DFT results

NaAg5Po2F2 in I4/mmm, #139; r2SCAN; formation enthalpy -0.60 eV per atom
RbAuS2O8 in P-1, #2; HSE06; volume per atom 15.6 A^3/atom; vs lab value: volume 14.54 Å³/atom (diffraction)
YScIn2N4 (yttrium scandium indium nitride) in Pmm2, #25; DD-RSH-CAM; theoretical min. direct gap 2.574 eV
Ca2AlC4 (calcium aluminum carbide) in I4/mmm, #139; SevenNet-0 (machine-learned potential) (remark: without LO-TO splitting); highest phonon wavenumber at q = 0 (without LO–TO splitting) 624 1/cm
ordered Hg0.8Zn0.2Se0.8Te0.2 in Imm2, #44; MACE-MPA-0 (machine-learned potential); formation enthalpy -0.28 eV per atom
wurtzite MgTe, ε_biax = +0.75% in the (0001) plane; r2SCAN; relative change in the (0001) interplanar spacing -0.607 %
GaAl2As3 in C222; GFN1-xTB (tight binding); volume per atom 22.4 A^3/atom
Li6PO5I in F-43m, #216; BLYP; mean high-frequency relative permittivity 3.008; orientationally averaged refractive index in the long-wavelength limit 1.734; Δn (ne − no) 0.000
Sn2ZnN (tin zinc nitride) in P63/mmc, #194, in the Ti2ZnN lattice; PBEsol; lowest zone-center optical phonon frequency (negative if imaginary) 64.36 1/cm
PtNiSi4 (platinum nickel silicide) in R-3m, #166; PET-OMat-S (machine-learned potential); C44 19.21 GPa; VRH Poisson's ratio 0.431; aggregate compressional wave velocity VP 4.898 km/s; isotropic aggregate VS 1.704 km/s; Debye temperature from elastic wave velocities 234.2 K
GaBNAs in P-6m2, -0.5% biaxial strain in the (0001) plane; B3PW91; theoretical min. direct gap 1.063 eV
InGa2N3 in P3m1; ωB97X; theoretical band gap 6.27 eV
Be2SbN3 in Cmc21, #36; r2SCAN; effective mass of electrons 0.32 m₀
ordered Au3Ta0.5Nb0.5S4 in P-4m2, #115; PET-MAD-S 1.6 (machine-learned potential); volume per atom 25.6 A^3/atom
fcc Ca in Fm-3m, #225, +3% uniaxial deformation along [111]; WC; density of states within about 0.2 eV of the Fermi energy 1.276 states/eV per atom; average electron speed at the Fermi level 3.904 10⁵ m/s; direction-averaged ωp 4.323 eV; ab-plane unscreened plasma frequency 4.336 eV; ħω_p,c 4.296 eV; ρ0λ averaged over transport directions 12.13 10⁻¹⁶ Ω m²
CoCu3 intermetallic in R-3m, #166; EAM (force field); C44 44.70 GPa; VRH Poisson's ratio 0.324; aggregate compressional wave velocity VP 4.814 km/s; isotropic aggregate VS 2.459 km/s; Debye temperature from elastic wave velocities 361.8 K
ordered CdS0.6Te0.4 in I-4m2, #119, -0.75% uniaxial deformation along [001]; HSE06; lowest zone-center optical phonon frequency (negative if imaginary) 30.92 1/cm
Ca2GeAl in Cmcm, #63; PET-OMAD-S (machine-learned potential); lowest zone-center optical phonon frequency (negative if imaginary) 103.0 1/cm
NaGeSb in P63mc, +2% biaxial strain in the (0001) plane; PBEsol; ΔE vs. the undeformed cell 4.531 meV atom⁻¹; average in-plane stress (tensile positive) 1.319 GPa
Cd2Zn2S3Te in R3m, -2% biaxial strain in the (0001) plane; MACE-MPA-0 (machine-learned potential); lowest zone-center optical phonon frequency (negative if imaginary) 24.76 1/cm
Hf3SnO8 in I-42m, +3.6% biaxial strain in the (001) plane, other dimensions held; HSE06; theoretical band gap 4.90 eV
LaYCo in Immm, at 8 GPa; r2SCAN; lowest zone-center optical phonon frequency (negative if imaginary) 59.87 1/cm
BaGe2Br6 in C2/m, #12; optB88-vdW; theoretical min. direct gap 2.609 eV
Ca2Pt2Ga in C2/m; MACE-MPA-0 (machine-learned potential); volume per atom 21.7 A^3/atom
ordered Cd0.4Hg0.6S0.6Se0.4 in Imm2, #44, ε_biax = +1.2% in the (001) plane; PET-OMat-S (machine-learned potential); ΔE vs. the undeformed cell 1.030 meV atom⁻¹; average in-plane stress (tensile positive) 0.476 GPa
K2YSbTe4 in P2/m, #10; r2SCAN; volume per atom 35.9 A^3/atom
TaNi2Cu intermetallic in I-4m2, #119; r2SCAN; theoretical density 12.13 g cm⁻³; ⟨dNN⟩ 2.548 angstrom; cell length a 3.603 angstrom; lattice parameter c 7.630 angstrom; mean bond length between the Ta site and its 12 nearest neighbours 2.598 angstrom
VNi6Bi intermetallic in P4/mmm, #123, (001) plane strained biaxially by -3%, remaining dimensions unchanged; WC (remark: doubtful: the average over energy may be far from the value at the Fermi level itself, and can even change the other way); density of states within about 0.2 eV of the Fermi energy 0.765 states/eV per atom
RuB2 (ruthenium boride) in Pmmn, #59, (100) plane strained biaxially by +1%, remaining dimensions unchanged; vdW-DF-cx; density of states within about 0.2 eV of the Fermi energy 0.211 states/eV per atom; ΔE vs. the undeformed cell 4.065 meV atom⁻¹; average in-plane stress (tensile positive) 7.486 GPa
LaAlTa2O8 (lanthanum aluminum tantalum oxide) in Cmmm, #65; RS-DDH; theoretical min. direct gap 4.608 eV
Nb in Fddd, #70, at 6 GPa; MEAM (force field) (remark: doubtful: it relaxed to a cell whose proportions differ from the given one's by over 8%); lowest zone-center optical phonon frequency (negative if imaginary) 78.80 1/cm
Ba2CdSe2F2 in P-4m2, #115; PBEsol; bulk modulus K 50 GPa